{"formula": "GaInO3", "sg": "R3c, #161", "case": "+0.75% (0001) biaxial strain", "xc": "PBE0", "computed smallest direct gap [eV]": 4.120, "experimental value": "unstrained GaInO3 (β-Ga2O3 type, C2/m): band gap 3.3 eV (approximate)"}
{"formula": "2H-tungsten diselenide", "sg": "P63/mmc, #194", "case": "+3% (0001) biaxial strain", "xc": "HSE06", "computed smallest direct gap [eV]": 1.560, "experimental value": "unstrained WSe2 (2H, P63/mmc): smallest direct gap 1.78 eV (single crystal, 117 K, A exciton series limit, n = 2 to 5, thickness above 200 nm, exciton absorption series)"}
{"formula": "CsSrI3 (cesium strontium iodide)", "sg": "Cmcm, #63", "xc": "PBEsol", "computed smallest direct gap [eV]": 3.802}
{"formula": "AlN6Y5", "sg": "Cmmm, #65", "case": "fixed Sc5AlN6 cell", "xc": "mTASK", "computed smallest direct gap [eV]": 0.485}
{"formula": "I4Li2Mg", "sg": "Cmmm, #65", "xc": "optB88-vdW", "computed smallest direct gap [eV]": 3.460}
{"formula": "As2AuCs4Cu", "sg": "C2/m, #12", "case": "under 8 GPa pressure", "xc": "PBEsol", "computed smallest direct gap [eV]": 0.599}
{"formula": "AlSe (aluminum monoselenide)", "sg": "R-3m, #166", "xc": "r²SCAN+D3(BJ)", "computed smallest direct gap [eV]": 2.548}
{"formula": "Mg2C", "sg": "Fm-3m", "xc": "LDA", "computed smallest direct gap [eV]": 1.797}
{"formula": "AlGaIn2S4", "sg": "P1, #1", "case": "fixed In2AlGaSe4 cell", "xc": "HSE06", "computed smallest direct gap [eV]": 2.551}
{"formula": "Al2N6Sc3Y", "sg": "P2/m, #10", "xc": "HISS", "computed smallest direct gap [eV]": 2.001}
{"formula": "I4K2Sr", "sg": "C2/m, #12", "xc": "DD-r²SCANH", "computed smallest direct gap [eV]": 6.277}
{"formula": "La2SSeH2", "sg": "P-3m1", "case": "on the lattice of Y2SSeH2", "xc": "WC", "computed smallest direct gap [eV]": 2.109}
{"formula": "Al3As4Ga2P", "sg": "Imm2, #44", "case": "under 2 GPa pressure", "xc": "HSE12", "computed smallest direct gap [eV]": 2.311}
{"formula": "zinc-blende beryllium sulphide", "sg": "F-43m, #216", "case": "under 3 GPa pressure", "xc": "HSE06", "computed smallest direct gap [eV]": 6.951}
{"formula": "Be2SSe", "sg": "I-42d", "case": "-0.8% uniaxial strain along [100]", "xc": "PBEsol", "computed smallest direct gap [eV]": 2.627}
{"formula": "MoN2", "sg": "P-6m2", "xc": "HSE06", "computed smallest direct gap [eV]": 1.782}
{"formula": "half-Heusler GePtTi", "sg": "F-43m, #216", "xc": "DSH", "computed smallest direct gap [eV]": 2.450}
{"formula": "Hf3Si5C8", "sg": "P3m1", "xc": "PBEsol", "computed smallest direct gap [eV]": 0.587}
{"formula": "stannite-type copper zinc silicon sulfide", "xc": "AK13", "computed smallest direct gap [eV]": 2.180, "experimental value": "Cu2ZnSiS4 (wurtz-stannite, Pmn21): smallest direct gap 3.39 eV (single crystal, E perpendicular to c, extrapolated to 0 K, piezoreflectance)"}
{"formula": "CsMgBr3", "sg": "P63/mmc", "xc": "LDA", "computed smallest direct gap [eV]": 3.757}
{"formula": "tetragonal yttrium niobate", "case": "+2.4% biaxial strain in (001), no Poisson relaxation", "xc": "r²SCAN-L", "computed smallest direct gap [eV]": 3.976, "experimental value": "unstrained YNbO4 (C2/c): band gap 4.4 eV (transmittance)"}
{"formula": "O1-NiO2", "sg": "P-3m1", "xc": "DSH", "computed smallest direct gap [eV]": 2.812}
{"formula": "Cs2GeHgSe4", "sg": "I-4, #82", "xc": "HSE06", "computed smallest direct gap [eV]": 1.924}
{"formula": "BaSrCa2O2Te2", "sg": "P3m1", "case": "+3.6% biaxial strain in the (0001) plane", "xc": "B3PW91", "computed smallest direct gap [eV]": 3.586}
{"formula": "CaB2C2", "sg": "Pnnm", "xc": "HSE06", "computed smallest direct gap [eV]": 1.032}
{"formula": "Al4AsInP4", "sg": "R3m, #160", "xc": "r²SCANh", "computed smallest direct gap [eV]": 3.000}
{"formula": "hexagonal boron nitride", "case": "applied [11-20]–[0001] shear of +1.2%", "xc": "HSE12s", "computed smallest direct gap [eV]": 6.178, "experimental value": "BN (hexagonal (layered), P63/mmc): smallest direct gap 6.42 eV (film, 300 K, photocurrent excitation spectroscopy)"}
{"formula": "Ba2STe", "sg": "R3m, #160", "xc": "LDA", "computed smallest direct gap [eV]": 2.203}
{"formula": "Se2SnZn", "sg": "R3m, #160", "case": "fixed SnZnS2 cell", "xc": "rev-vdW-DF2", "computed smallest direct gap [eV]": 0.571}
{"formula": "Cd4MgSe2Te3", "sg": "Imm2, #44", "xc": "BEEF-vdW", "computed smallest direct gap [eV]": 0.724}
{"formula": "CsNO3 (cesium nitrate)", "sg": "Pmmn, #59", "case": "+1% (100) biaxial strain", "xc": "PBEsol", "computed smallest direct gap [eV]": 3.168}
{"formula": "alpha-lead monoxide", "sg": "P4/nmm, #129", "case": "+1.5% uniaxial deformation along [001]", "xc": "HSE06", "computed smallest direct gap [eV]": 3.217, "experimental value": "unstrained PbO (P4/nmm): smallest direct gap 2.84 eV (300 K, optical absorption)"}